| Formula | Symmetry | System | Method | Volume [Å³ per atom] | lab value |
|---|---|---|---|---|---|
| Cr1 Mo1 N5 W3 | P3m1 | -0.5% uniaxial strain along [0001] | DFT (PBEsol) | 10 | - |
| Ga2Se2Te | R3m | - | PBE+D3(BJ) | 23 | Ga2Se2Te (I41md): volume = 28.26 Å³/atom (diffraction) |